Computed values

PBEsol run on CdMnTe2 [#122] (remark: not the ground state; doubtful: it includes the strain energy of another functional's geometry) finished: total energy with respect to the P-3m1 structure = -44.91 meV per atom
PBEsol run on MgSnO3 [#161], -1% uniaxial strain parallel to [0001] finished: lowest zone-center optical phonon frequency (negative if imaginary) = 189.0 1/cm
LDA run on CsYO2 [#99] (remark: doubtful) finished: hole effective mass (harmonic mean over directions) = 1.540 m₀
WC run on CuInBr4 [#12] finished: calculated minimum vertical band gap = 0.374 eV
PBE run on CsAlSeTe [#69], +1.5% uniaxial strain parallel to [010] finished: longest Cs bond length in the first coordination shell = 3.897 angstrom, mean transverse strain ε_trans = -0.339 %
r²SCAN run on NbFeSb [F-43m], +4.5% shear strain between [001] and [110] finished: strain energy per atom = 7.901 meV per atom, shear stress σs = 3.244 GPa
PBEsol run on Ti3C2Ge [P63/mmc] (remark: without LO-TO splitting) finished: maximum zone-center phonon frequency (no LO-TO splitting) = 679 1/cm [experiment: highest zone-centre phonon = 664 cm⁻¹ (highest Raman-active mode, A1g, Raman spectroscopy)]
PBEsol run on CdZnS2 [#156], at the lattice parameters of CdZnSe2 finished: lowest zone-center optical phonon frequency (negative if imaginary) = 60.87 1/cm
rVV10 run on CoPbH3 [#63], P = 4 GPa finished: longest Co bond length in the first coordination shell = 1.637 angstrom, relative volume variation = -8.385 %
PBEsol run on Rb2MnSe2 [Ibam] finished: volume per atom = 32 Å^3/atom [experiment: volume = 33.13 Å³/atom (diffraction)]
SevenNet-0 (machine-learned potential) run on Ta5Nb [#10], biaxial ε∥ = +1.5%, (001) plane finished: volume per atom = 18 Å^3/atom
SevenNet-l3i5 (machine-learned potential) run on FeCrSi2 [#4], +3% uniaxial strain parallel to [100] finished: volume per atom = 12 Å^3/atom
PBE0 run on HfSiO4 [#65] finished: calculated minimum vertical band gap = 4.247 eV
HSE06 run on Cd3PbS4 [#38] finished: calculated minimum vertical band gap = 2.382 eV
PBE run on Ba2Sr2MoRuO8 [#38], biaxial ε∥ = +1%, (001) plane finished: strain energy per atom = 2.529 meV per atom, ⟨σ∥⟩ (tension positive) = 2.653 GPa
PBE+D3(BJ) run on W4SSe7 [#156], biaxial ε∥ = +1.2%, (0001) plane finished: hole effective mass (harmonic mean over directions) = 0.877 m₀, strain energy per atom = 4.013 meV per atom, ⟨σ∥⟩ (tension positive) = 2.767 GPa
rigid-ion Morse (force field) run on Nd2ZnTiO6 [#123] finished: volume per atom = 12 Å^3/atom
TPSS run on L21 Co2VSi finished: DOS within ~0.2 eV of EF = 0.711 states/eV per atom, average Fermi velocity = 2.243 10⁵ m/s, near-EF spin polarization = 92.80 %, highest spin moment of any atom = 1.088 μ_B
LDA run on Fe2Ta4S5Se5 [#8], FM state (remark: doubtful: it includes the strain energy of another functional's geometry) finished: formation energy per atom = -0.9 eV/atom
PBEsol run on ZnSiN2 [R-3m] finished: Hill-averaged shear modulus GH = 131.0 GPa, isotropic Young's modulus in the Voigt–Reuss–Hill (VRH) scheme = 335.2 GPa, stiffness matrix element C11 = 547.2 GPa, stiffness matrix element C12 = 135.1 GPa, stiffness matrix element C13 = 105.0 GPa
rVV10 run on PbPtHfO4 [I4mm], on the lattice of PbPdHfO4 finished: nearest-neighbor distance averaged over all atoms = 2.043 angstrom, average Pt-site bond length (4 nearest neighbors) = 1.984 angstrom
PBEsol run on Hf2ZrNbO8 [#25] finished: longest Nb bond length in the first coordination shell = 2.039 angstrom
LAK run on SnGeSe2, ultrathin sheet (remark: doubtful: the k-points may have missed a band edge, or a crossing of bands) finished: hole effective mass (harmonic mean over directions) = 0.237 m₀
PBEsol run on Lu2TiCoO6 [#225] finished: volume per atom = 11 Å^3/atom
LAK run on MoCoAl10 [#148] finished: DOS within ~0.4 eV of EF = 0.428 states/eV per atom
PBEsol run on InGaO3 [Cm], +2% uniaxial strain along [001] finished: me* = 0.18 m₀
PBEsol run on Ge2N2O [#36], under biaxial strain of -3.6% in the (100) plane, other dimensions fixed finished: ⟨σ∥⟩ (tension positive) = -6.640 GPa
GW (G0W0 from LDA) run on tetragonal PbTiO3 [#99], biaxial ε∥ = +2%, (001) plane finished: calculated band-gap energy = 3.5 eV
PBEsol run on BaLaCo2O6 [#123], biaxial ε∥ = -2%, (001) plane (remark: doubtful) finished: magnetic moment = 0.4 μB per atom [experiment: unstrained Ba0.5La0.5CoO3 (P4/mmm): saturation moment per atom = 0.4 μB (5 K, SQUID magnetometry)]
PBEsol run on Pd8Ge3Si [P-6m2] finished: DOS within ~0.4 eV of EF = 0.452 states/eV per atom
LDA run on HfPd3 [#166] finished: DOS within ~0.4 eV of EF = 0.211 states/eV per atom
SevenNet-0 (machine-learned potential) run on Ga3Al2Sb5 [#44] finished: volume per atom = 30 Å^3/atom